Q: What does PBEsol give for TiVO4 (space group P21/c) (-1% biaxial strain in the (001) plane)?
A: The computed bandgap is 0.00 eV.

Task: estimate the MACE-MPA-0 (machine-learned potential) result for TiCo$_{6}$Si$_{2}$Ge$_{4}$ (space group P$\bar{6}$m2).
Answer: enthalpy of formation -0.38 eV per atom

Q: What does SCAN give for HfGeO$_{4}$ (space group P$\bar{4}$m2)?
A: The computed bandgap is 1.32 eV.

Task: estimate the revPBE+D3(BJ) result for CsRbGe$_{2}$Cl$_{6}$ (space group Pm) (uniaxial strain ε = -0.8% along [100]) (remark: doubtful).
Answer: orientationally averaged effective hole mass (harmonic average) 2.086 m_0

Task: estimate the PBE+U result for OsNi$_{2}$GaO$_{6}$ (space group P2$_{1}$/c).
Answer: cell parameter a 5.137 Å, b 5.265 Å, lattice parameter c 9.098 Å and interaxial angle β in the conventional cell 123.3 deg

Task: estimate the PBEsol result for hcp Co (space group P63/mmc).
Answer: cell parameter a 2.457 Å, lattice parameter c 3.965 Å, density 9.440 g/cc, mean distance to the closest neighbouring atom 2.438 Å, shortest Co–X distance (X in the first shell) 2.438 Å and longest center-to-vertex distance in the Co coordination polyhedron 2.457 Å
Experiment gives it a = 2.51, c = 4.09 Å and a density of 8.86 g/cm³ (hexagonal, single crystal, 298 K).

Task: estimate the PBE+rVV10L result for SrRuS3 (space group Imma).
Answer: total magnetic moment per atom 0.35 μB per atom

Q: What does PET-OMAD-S+D3(BJ) (machine-learned potential) give for Li2K2AsBr (space group R3m, no. 160) (pressurized to 0.5 GPa)?
A: The average volume per atom is 29.5 Å³/atom.

Task: estimate the SevenNet-0 (machine-learned potential) result for RbLuSe$_{2}$ (space group R$\bar{3}$m) (shear strain of +4.5% between the [11$\bar{2}$0] and [1$\bar{1}$00] directions).
Answer: strain energy per atom 4.245 meV atom⁻¹ and stress in shear 1.020 GPa

Q: What does LDA give for SiC (space group Imm2)?
A: The computed bandgap is 0.00 eV.
In the lab, SiC (6H, P63mc) shows a band gap of 3.0 eV (UV-Vis-NIR transmission).

Task: estimate the MS2 result for a nanosheet of W$_{2}$Mo$_{2}$S$_{5}$Se$_{3}$ (uniaxial strain of +3.6% in the sheet plane, transverse to the shortest primitive vector).
Answer: average electron effective mass 0.37 m_0

Q: What does RPBE give for a nanosheet of InGaS$_{2}$ (in-plane strain: -1%, biaxial) (remark: doubtful)?
A: The valence band maximum below the vacuum level is 6.37 eV.

Task: estimate the MACE-MPA-0 (machine-learned potential) result for ZrHf$_{3}$O$_{8}$ (space group C222).
Answer: isotropic shear modulus μ (Hill approximation) 42.56 GPa, VRH Young's modulus 117.4 GPa, Voigt-Reuss-Hill Poisson ratio ν$_{VRH}$ 0.379, longitudinal sound speed in the polycrystalline material 5.501 km/s, S-wave velocity of the polycrystalline material 2.426 km/s and Debye temperature derived from elastic moduli 334.8 K

Task: estimate the RPBE result for B1 CaTe.
Answer: computed smallest direct gap 2.756 eV

Task: estimate the PET-MAD-S 1.6+D3(BJ) (machine-learned potential) result for Bi3SbSeTe5 (space group Pm) (-2.4% uniaxial strain along [100]).
Answer: average volume per atom 33.1 Å³/atom

Q: What does PBE+SOC give for NbC (space group P$\bar{6}$m2)?
A: The average DOS within approximately ±0.2 eV of the Fermi level is 0.830 states/eV per atom and the mean magnitude of the group velocity on the Fermi surface is 3.568 10⁵ m/s.

Task: estimate the r²SCAN result for NiAs-type CrSb (space group P6$_{3}$/mmc).
Answer: average DOS within approximately ±0.2 eV of the Fermi level 0.398 states/eV per atom, mean magnitude of the group velocity on the Fermi surface 5.410 10⁵ m/s, near-E$_{F}$ spin polarization 52.53 % and largest single-site spin moment (m$_{max}$) 3.157 Bohr magnetons
In experiments on CrSb (P63/mmc), the ordered moment is 2.7 μB (hexagonal, for Cr, neutron diffraction).

Q: What does r²SCAN give for willemite-II Si$_{3}$N$_{4}$ (space group I$\bar{4}$3d)?
A: The average volume per atom is 9.6 Å³/atom.
In experiments on Si3N4 (P63/m), the volume is 10.40 Å³/atom (295 K, diffraction).

Q: What does PBE give for Ta2O5 (space group Cmmm) (-2% uniaxial strain along [010])?
A: The longest center-to-vertex distance in the Ta coordination polyhedron is 2.184 Å and the mean strain normal to the load axis is 0.565 %.

Q: What does SevenNet-0 (machine-learned potential) give for CoCuAl$_{2}$ (space group P4/mmm) (remark: doubtful: it relaxed to a cell whose proportions differ from the given one's by over 8%)?
A: The enthalpy of formation is -0.43 eV per atom.

Q: What does PBEsol give for CaSnTi$_{2}$O$_{6}$ (space group Pmm2) (remark: doubtful)?
A: The average electron effective mass is 1.05 m_0.

Q: What does WC give for CoPt (space group P63/mmc) (spins alternating (10-10) planes)?
A: The computed bandgap is 0.00 eV.
Measurements on CoPt (phase not stated) find a band gap of 0 eV (metallic, no gap).

Task: estimate the PBE result for Li$_{2}$F (space group P$\bar{3}$m1).
Answer: enthalpy of formation -1.87 eV per atom

Task: estimate the PW91 result for CrNbC$_{2}$ (space group P$\bar{6}$m2).
Answer: computed bandgap 0.00 eV

Q: What does PBEsol give for Ir$_{2}$PtPdSi$_{4}$ (space group Pm)?
A: The cell parameter a is 5.422 Å, the b is 3.524 Å, the lattice parameter c is 6.027 Å, the density is 11.51 g/cc, the mean distance to the closest neighbouring atom is 2.400 Å and the interaxial angle β in the conventional cell is 90.10 deg.

Q: What does r²SCAN give for LuRu3C (space group Pm-3m) (+2.4% biaxial strain in the (110) plane, other dimensions held)?
A: The mean distance to the closest neighbouring atom is 2.248 Å, the shortest Lu–X distance (X in the first shell) is 2.903 Å and the longest center-to-vertex distance in the Lu coordination polyhedron is 2.973 Å.

Task: estimate the PBE result for LaCuOS (space group P4/nmm) ((110)-plane biaxial strain: +1.5%, cell clamped out of plane).
Answer: average electron effective mass 0.34 m_0

Task: estimate the HSE06 result for Sn$_{2}$STe (space group P4/mmm) (remark: doubtful: the step to a band edge, which was taken from another method's bands, may not hold here).
Answer: computed bandgap 0.00 eV

Q: What does PBEsol give for Hf$_{2}$S (space group P6$_{3}$/mmc) (ε$_{biax}$ = -0.8% in the (0001) plane)?
A: The average DOS within approximately ±0.2 eV of the Fermi level is 0.421 states/eV per atom, the strain energy per atom is 1.980 meV atom⁻¹ and the mean in-plane normal stress in the tension-positive convention is -1.936 GPa.

Task: estimate the SevenNet-l3i5 (machine-learned potential) result for In2GaAlO4 (space group P-3m1).
Answer: isotropic shear modulus μ (Hill approximation) 59.41 GPa, VRH Young's modulus 151.6 GPa, elastic constant C$_{11}$ 217.9 GPa, elastic constant C$_{12}$ 83.98 GPa, elastic constant C$_{13}$ 0.42 GPa and elastic constant C$_{33}$ 420.8 GPa

Task: estimate the LDA result for zinc-blende AlP (space group F$\bar{4}$3m).
Answer: isotropic shear modulus μ (Hill approximation) 47.10 GPa, VRH Young's modulus 119.8 GPa, elastic constant C$_{11}$ 130.1 GPa, elastic constant C$_{12}$ 66.00 GPa and elastic constant C$_{44}$ 60.96 GPa

Task: estimate the LDA result for GeGa2Te4 (space group R-3m).
Answer: enthalpy of formation -0.15 eV per atom